DFT-LDA gives Na substituting for Si in stishovite (SiO2) in P42/mnm (12.5% Na) (remark: doubtful: the moment doesn't fit the electron count, so bands are partly filled on this k-mesh) a calculated largest gap near E_F of 5.026 eV and a calculated E_LUMO − E_HOMO of 0.000 eV. Experimentally, undoped SiO2 (P42/mnm) has an optical gap of 8.75 eV (single crystal, 290 K, optical absorption threshold).

PET-OMAD-S+D3(BJ) (machine-learned potential) gives a neutral P vacancy (VP) (site 2 of 3) in orthorhombic Ga8P6AsSb in Amm2 (32-atom supercell, elemental reference states) a ΔE_f of 3.40 eV.

DFT (PBEsol) predicts that monoclinic Y6In5Ga in C2/m has a DOS within ~0.4 eV of E_F of 0.567 states/eV per atom.

HISS gives the (110) surface of MgHfNi2Bi2 in I-42d (8.7 Å film) (remark: doubtful: it includes the strain energy of another functional's geometry) an E_surf of 1.28 J/m².

CAM-B3LYP gives an In atom occupying a Cd lattice site (InCd) in trigonal CsKCd2Sb2 in P-3m1 (1 of 8 replaced) (remark: doubtful: a missing or small moment may come from starting with too little spin, or none) a calculated largest gap near E_F of 0.521 eV, a calculated E_LUMO − E_HOMO of 0.000 eV, a total magnetic moment per cell of 0.000 μB and a maximum atom-resolved spin moment of 0.000 μB.

MS-B86bl gives tetragonal In8Sn (110) in I4/mmm (slab thickness = 20.4 Å) (remark: doubtful: it includes the strain energy of another functional's geometry) an E_surf of 0.38 J/m².

MS-PBEl predicts that tetragonal YTiNbIr2 in I-4m2 has a DOS within ~0.2 eV of E_F of 0.667 states/eV per atom.

r2SCAN meta-GGA gives NiAs-type IrSb (11-20) (slab thickness = 10.0 Å) an E_surf of 1.16 J/m².

r2SCAN meta-GGA gives Al substituting for Nb (7-fold site) in Nb5Te4 in I4/m (20% Al) a c lattice constant of 3.774 Å, an average nearest-neighbor distance at the 7-coordinate dopant site of 2.824 Å and a volume change per atom of 1.916 %.

HSE06 hybrid DFT gives hexagonal SrCuBi (11-20) in P-6m2 (slab thickness = 13.6 Å) (remark: doubtful) an E_vac − E_CBM of 3.21 eV.

AM05 gives Sn substituting for Cu (site 3 of 3) in η2-AlCu in C2/m (1 in 15) (remark: doubtful: it includes the strain energy of another functional's geometry) a ΔE_sub of 2.60 eV.

DFT (PBEsol) predicts that a neutral In vacancy (VIn) in cubic Mg6In2N in Fm-3m (72-atom supercell, elemental reference states) has a ΔE_f of 0.85 eV.

DFT (PBEsol) predicts that the (001) surface of GeO2 in C2/m (10.6 Å film) has an E_vac − E_VBM of 8.34 eV.

r2SCAN meta-GGA predicts that tetragonal Ca4In2Ga2P3N in I4mm has an enthalpy of mixing ΔH_mix from the P4mm end members Ca2InGaN2 and Ca2InGaP2 of 48.66 meV per atom.

HSE06+D3 gives monoclinic Al2InGaTe2Se2 in Pm an In–neighbour distance averaged over the 4 closest atoms of 2.776 Å and an Al–neighbour distance averaged over the 4 closest atoms of 2.557 Å.

HSE06 hybrid DFT gives In substituting for Zn (site 2 of 2) in CdHgZnTe3 in P3m1 (1 in 8) (remark: doubtful: it includes the strain energy of another functional's geometry) a ΔE_sub of 1.02 eV.

SOGGA gives hexagonal InSnSb (11-20) in P63mc (slab thickness = 6.4 Å) a DOS within ~0.2 eV of E_F of 0.179 states/eV per atom.

r²SCAN+SOC predicts that a neutral H interstitial (H_{i}) in cubic ZrIr7 in Fm-3m (simulation box of 32 atoms) has a DOS within ~0.4 eV of E_F of 0.682 states/eV per atom.

PET-OMat-S (machine-learned potential) gives trigonal PtNiAl3 in P3m1 a polycrystalline shear modulus in the Voigt-Reuss-Hill approximation of 76.20 GPa, a VRH Young's modulus of 193.4 GPa, an elastic constant C11 of 228.3 GPa, an elastic constant C12 of 97.01 GPa, an elastic constant C13 of 80.74 GPa and an elastic constant C33 of 287.9 GPa.

GAM predicts that La2Pd6B in P-3m1 has a DOS within ~0.2 eV of E_F of 0.342 states/eV per atom.

r2SCAN meta-GGA predicts that an In atom occupying a vanadium lattice site (In_{V}) in trigonal MoVTe4 in P-3m1 (1 of 6 replaced) (remark: doubtful: the moment doesn't fit the electron count, so bands are partly filled on this k-mesh) has a total magnetic moment per cell of 7.14 μB and a maximum atom-resolved spin moment of 1.985 μB.

r2SCAN meta-GGA predicts that a Cu atom occupying a Mn lattice site (CuMn) in B2 NiMn in Pm-3m (1 of 16 replaced) has a DOS within ~0.4 eV of E_F of 0.436 states/eV per atom, a spin polarization around the Fermi energy of -28.03 %, a total magnetic moment per cell of 71.6 μB and a maximum atom-resolved spin moment of 3.826 μB.

HISS gives the (010) surface of AgCu5 in Amm2 (3.9 Å film) (remark: doubtful: it includes the strain energy of another functional's geometry) an E_surf of 1.28 J/m².

HSE06 hybrid DFT predicts that the (110) surface of MgScZrIr in F-43m (9.4 Å film) has a calculated band gap of 0.00 eV.